crystal  space group  case  method  remark  static dielectric constant  experimental value
tetragonal ordered Mg0.5Zn0.5O  P4mm  uniaxial strain ε = -1.5% along [001]  DFT-PBEsol  -  16.0  -
rutile MgF2  P4_2/mnm  under biaxial strain of +1.6% in the (001) plane, other dimensions fixed  DFT-PBE  -  5.7  unstrained MgF2 (P42/mnm): static permittivity 5 (bulk value)
cubic CaCl2  Fm-3m  under biaxial strain of +3% in the (001) plane, other dimensions fixed  AM05  -  14.6  unstrained CaCl2 (deformed rutile, Pnnm): static permittivity 10.5
LaCuOS  P4/nmm  -2% biaxial strain in the (001) plane  DFT-PBEsol  -  19.2  -
rhombohedral InScO3  R3c  constrained to the InAlO3 lattice  DFT-PBE  -  12.1  -
trigonal ordered Mg0.5Cd0.5S  P3m1  uniaxial strain ε = -0.5% along [1-100]  DFT-PBE  -  8.1  -
tetragonal K2PdBr4  P4/mmm  constrained to the K2PdCl4 lattice  DFT-PBEsol  doubtful  5.4  -
tetragonal GaPSe4  I-4  -3.6% (001) biaxial strain  DFT-PBE  -  10.7  -
orthorhombic ordered AlAs0.75Sb0.25  Pmm2  -  DFT-PBEsol  doubtful  12.3  -
SnO2  P3221  -  DFT-PBEsol  -  8.5  SnO2 (P42/mnm): static permittivity 13 (298 K)
monoclinic In2GaAlP4  Cm  under biaxial strain of -3% in the (001) plane, other dimensions fixed  DFT-r2SCAN  -  11.0  -
rosiaite-type PbSb2O6  -  -  DFT-r2SCAN  -  16.1  -
Sc2InN3  Immm  +1.2% biaxial strain in the (001) plane  DFT-PBEsol  -  48.7  -
cubic AlN  F-43m  uniaxial strain ∥ [001]: +2%, transverse dimensions constant  DFT-PBE  -  8.8  AlN (F-43m): static permittivity 8.07 (film, from the ellipsometric dielectric function)
orthorhombic TiSiO4  Cmmm  -  DFT-PBEsol  doubtful  105.1  Ti0.5Si0.5O2 (alloy): static permittivity 23 (sol-gel film calcined at 600 C, 0.5 kHz to 13 MHz, approximate)
TiGe2O6  C2  -  DFT-PBEsol  -  6.7  -